We ran PBEsol on orthorhombic Ga3PAs2(010) (Imm2) (thickness t = 11.8 Å) and found that its surface energy is 0.70 J/m².
We ran PBE+D3(BJ) on substitutional gallium on the zinc site (GaZn) in rhombohedral MgZnSe2 (R3m) (1 in every 7 substituted) (remark: doubtful: it includes the strain energy of another functional's geometry) and found that its substitution energy is 1.01 eV.
We ran PBE+rVV10L on orthorhombic AuCuSn8 (C222) (remark: doubtful: it includes the strain energy of another functional's geometry) and found that its formation energy is -0.08 eV per atom.
When monoclinic PdNi5(001) (P2/m) (thickness t = 6.1 Å) is calculated with vdW-DF-cx, the magnetic moment is 0.65 μB per atom.
We ran LDA on wurtzite cadmium(II) oxide(10-10) (thickness t = 12.4 Å) and found that its mean distance to the nearest neighbour is 2.111 Å, its distance between the film's outermost nuclei is 10.38 Å and its shortest distance between two atoms is 2.057 Å.
When tetragonal Zr3SnO8 (I-42m) is calculated with MACE-MPA-0+D3(BJ) (machine-learned potential), the highest zone-centre vibration of the computed cell is 695.1 cm⁻¹.
We ran r2SCAN+rVV10 on substitutional germanium on the phosphorus site (GeP) (site 2 of 2) in hexagonal Lu4P2S3 (P-6m2) (1 in every 6 substituted) (remark: doubtful) and found that its net spin moment of the cell is 0.407 μB and its largest spin moment on one atom is 0.099 μB.
We ran optB86b-vdW on a sheet of 2H-WTe2 (P63/mmc) (1 layer) and found that its ionization energy is 4.86 eV.
We ran LDA on IrNi2Au (Pmmm) and found that its density of states within about 0.2 eV of the Fermi level is 1.628 states/eV per atom, its mean Fermi velocity is 1.883 10⁵ m/s and its largest spin moment on one atom is 0.000 μB.
We ran PBEsol on the (11-20) surface of rhombohedral FePd (iron palladium) (R-3m) (thickness t = 8.1 Å) and found that its work function is 4.27 eV.
We ran r2SCAN on substitutional yttrium on the scandium site (YSc) in cubic LiSc2Pt (Fm-3m) (1 in every 16 substituted) and found that its density of states within about 0.4 eV of the Fermi level is 0.591 states/eV per atom.
We ran PBE on trigonal SnGeSi4 (P3m1) and found that its lowest optical phonon at the zone centre (negative if imaginary) is 57.06 cm⁻¹.
When tetrataenite (NiFe) is calculated with r2SCAN, the density of states within about 0.2 eV of the Fermi level is 0.552 states/eV per atom, the mean Fermi velocity is 5.617 10⁵ m/s, the spin polarisation near the Fermi level is -53.77 % and the largest spin moment on one atom is 2.896 μB. Experimentally, NiFe (alloy, Fm-3m) has an ordered moment of 2.6 μB (for Fe, neutron diffuse scattering).
When a neutral zinc antisite on the titanium site (ZnTi) in rhombohedral Zn2Ti3O8 (R-3m) (cell size N_atoms = 26) is calculated with LDA, the net spin moment of the cell is 1.965 μB and the largest spin moment on one atom is 0.353 μB.
We ran PBEsol on trigonal GaBSb2(11-20) (P3m1) (thickness t = 7.9 Å) and found that its surface energy is 0.43 J/m².
We ran PBE on B20 PtAl(001) (thickness t = 7.4 Å) and found that its density of states within about 0.2 eV of the Fermi level is 0.351 states/eV per atom.